{"compound": "Ca8Y", "space_group": "I4/mmm", "method": "r²SCAN", "elastic shear modulus [GPa]": 9, "Young's modulus E [GPa]": 23}
{"compound": "Mg2MnWO6 (magnesium manganese tungsten oxide)", "space_group": "R3", "method": "r2SCAN+U+rVV10", "elastic shear modulus [GPa]": 71, "Young's modulus E [GPa]": 184}
{"compound": "BiScO2 (bismuth scandium oxide)", "space_group": "P6_3/mmc", "method": "r²SCAN", "elastic shear modulus [GPa]": 46, "Young's modulus E [GPa]": 124}
{"compound": "GeN4SiZn2", "space_group": "Pmn2_1", "method": "r²SCAN", "elastic shear modulus [GPa]": 111, "Young's modulus E [GPa]": 282}
{"compound": "Ni-Ga compound Ni31Ga", "space_group": "I4/mmm", "method": "r²SCAN", "elastic shear modulus [GPa]": 103, "Young's modulus E [GPa]": 265}
{"compound": "CoB (cobalt boride)", "space_group": "Pnma", "method": "r2SCAN+rVV10", "elastic shear modulus [GPa]": 168, "Young's modulus E [GPa]": 430}
{"compound": "KCuO (potassium copper oxide)", "space_group": "I4/mmm", "method": "r2SCAN+U", "elastic shear modulus [GPa]": 15, "Young's modulus E [GPa]": 40}
{"compound": "orthorhombic HoO3Rh", "method": "r²SCAN", "elastic shear modulus [GPa]": 79, "Young's modulus E [GPa]": 211}
{"compound": "HfTa2Se6 (hafnium tantalum selenide)", "space_group": "C2/m", "method": "r2SCAN+rVV10", "elastic shear modulus [GPa]": 28, "Young's modulus E [GPa]": 68}
{"compound": "Y3Fe5O12 (yttrium iron oxide)", "space_group": "Ia-3d", "method": "r2SCAN+U", "elastic shear modulus [GPa]": 77, "Young's modulus E [GPa]": 199, "expt.": "shear modulus 78.33 GPa (garnet, 293 K, Hill average of single-crystal elastic constants, ultrasonic pulse), Young's modulus 200.5 GPa (polycrystal, 295 K)"}
{"compound": "Pb15Zr16RuO48", "space_group": "P1", "method": "r²SCAN", "elastic shear modulus [GPa]": 60, "Young's modulus E [GPa]": 153}
{"compound": "Cr-Rh compound Cr2Rh3", "space_group": "Cmcm", "method": "r2SCAN+rVV10", "elastic shear modulus [GPa]": 109, "Young's modulus E [GPa]": 277}
{"compound": "Ni7InAs2 (nickel indium arsenide)", "space_group": "I4/mmm", "method": "r²SCAN", "elastic shear modulus [GPa]": 53, "Young's modulus E [GPa]": 144}
{"compound": "TaRu5", "space_group": "P-62m", "method": "LDA", "elastic shear modulus [GPa]": 170, "Young's modulus E [GPa]": 436}
{"compound": "Li2O3Si", "space_group": "Cmc2_1", "method": "r2SCAN+rVV10", "elastic shear modulus [GPa]": 55, "Young's modulus E [GPa]": 137}
{"compound": "ScTaRu2", "space_group": "Fm-3m", "method": "r²SCAN", "elastic shear modulus [GPa]": 111, "Young's modulus E [GPa]": 286}